Simulation summary

As measured, GeO2 (rutile, P42/mnm) has a band gap of 4.68 eV. According to RPBE, β-quartz GeO2 in P6222 has a calculated VBM–CBM gap of 3.13 eV.
According to HSE06, trigonal SnGeO$_4$ in No. 164 ((0001) biaxial strain, ε = -1%) has a calculated VBM–CBM gap of 3.25 eV.
According to GW (G0W0 from PBE), elpasolite Cs$_2$NaLaCl$_6$ in No. 225 has a calculated VBM–CBM gap of 7.75 eV.
Experiment gives GaAs (F-43m) a band gap of 1.42 eV (298 K, direct). According to r2SCAN+D3(BJ), GaAs has a calculated VBM–CBM gap of 1.08 eV.
At the PBE0 level, trigonal GaAlSb$_2$ in No. 156 (-4.5% (11$\bar{2}$0) biaxial strain, out-of-plane dimension fixed) shows a calculated VBM–CBM gap of 1.31 eV.
At the HSE06@PBE level, tetragonal Cd$_4$SnSiO$_8$ in No. 82 (uniaxial strain ε = +1.5% along [001]) shows a calculated VBM–CBM gap of 2.48 eV.
At the PBE level, orthorhombic GeSi$_2$O$_6$ in No. 21 shows a calculated VBM–CBM gap of 4.83 eV.
When Ca3GeO (Imma) is measured, the band gap is 0.8 eV (powder, diffuse reflectance). At the HSE06 level, cubic inverse perovskite Ca$_3$GeO shows a calculated VBM–CBM gap of 0.61 eV.
At the r2SCAN+rVV10 level, a sheet of MnTe shows a calculated VBM–CBM gap of 0.00 eV.
At the r2SCAN level, Cs2NaInF6 in Fm-3m shows a calculated VBM–CBM gap of 6.47 eV.
According to PBE0, hexagonal La$_4$MgOS$_6$ in No. 186 has a calculated VBM–CBM gap of 4.58 eV.
At the LDA level, orthorhombic TaW$_7$N$_8$ in No. 42 (lattice parameters set to TaNb$_7$N$_8$ values) shows a calculated VBM–CBM gap of 0.00 eV.
At the TPSS level, trigonal NaAgBr$_2$ in No. 156 shows a calculated VBM–CBM gap of 1.91 eV.
At the HSE06@PBE level, rhombohedral Hf$_3$Si$_3$N$_8$ in No. 146 shows a calculated VBM–CBM gap of 4.09 eV.
According to r2SCAN, ZrSiC2 in R3m has a calculated VBM–CBM gap of 1.28 eV.
At the optB88-vdW level, monoclinic SnSi$_7$C$_8$ in No. 8 (at 6 GPa) shows a calculated VBM–CBM gap of 1.80 eV.
At the rVV10 level, orthorhombic Sn$_2$SSe in No. 31 shows a calculated VBM–CBM gap of 0.67 eV.
According to PBE0@PBE, hexagonal GeSiO$_4$ in No. 173 (at 6 GPa) has a calculated VBM–CBM gap of 7.11 eV.
In the lab, Ga3P2Sb (alloy, F-43m) shows a band gap of 1.65 eV (film). At the LDA level, orthorhombic Ga$_3$P$_2$Sb in No. 44 shows a calculated VBM–CBM gap of 0.24 eV.
According to PBE, cubic SnF$_2$ in No. 225 has a calculated VBM–CBM gap of 3.31 eV.
At the PBE0 level, rhombohedral GaLu$_3$O$_6$ in No. 146 shows a calculated VBM–CBM gap of 6.53 eV.
At the PBE0 level, monoclinic GeSi$_3$O$_8$ in No. 12 shows a calculated VBM–CBM gap of 6.92 eV.
In the lab, unstrained InN (P63mc) shows a band gap of 0.7 eV (approximate). At the r2SCAN+D3(BJ) level, InN (under +0.75% shear between [11$\bar{2}$0] and [0001]) (remark: doubtful: so small a gap may close between the k-points) shows a calculated VBM–CBM gap of 0.08 eV.
According to PBE, Na2HCl in R-3m (-0.8% biaxial strain in the (0001) plane) has a calculated VBM–CBM gap of 4.09 eV.
At the SCAN level, hexagonal HfSiC$_2$ in No. 186 (lattice parameters set to TiSiC$_2$ values) shows a calculated VBM–CBM gap of 1.24 eV.
At the HSE06@PBE level, trigonal La$_2$O$_2$Se in No. 164 (-3% (0001) biaxial strain, out-of-plane dimension fixed) shows a calculated VBM–CBM gap of 3.66 eV.
According to RPBE, rhombohedral ScAlO$_3$ in No. 161 (uniaxial strain ε = -2.4% along [0001]) has a calculated VBM–CBM gap of 4.52 eV.
At the revTPSS level, orthorhombic Fe$_2$Pt$_3$Ni$_3$ in No. 65 (uniaxial strain ε = +3% along [010]) shows a calculated VBM–CBM gap of 0.00 eV.
Measurements on SiO2 (P42/mnm) find an optical gap of 8.75 eV (single crystal, 290 K, optical absorption threshold). According to GW (G0W0 from PBE), stishovite (SiO$_2$) has a calculated VBM–CBM gap of 7.77 eV.
At the PBE0 level, monoclinic AuScBr$_4$ in No. 12 shows a calculated VBM–CBM gap of 2.58 eV.
According to optB88-vdW, cubic Rb$_4$MoS$_4$ in No. 215 has a calculated VBM–CBM gap of 0.32 eV.
Experiment gives unstrained TiO2 (anatase, I41/amd) a band gap of 3.2 eV. According to r2SCAN+rVV10, anatase TiO2 in I41/amd (-3% biaxial strain in the (110) plane) has a calculated VBM–CBM gap of 2.33 eV.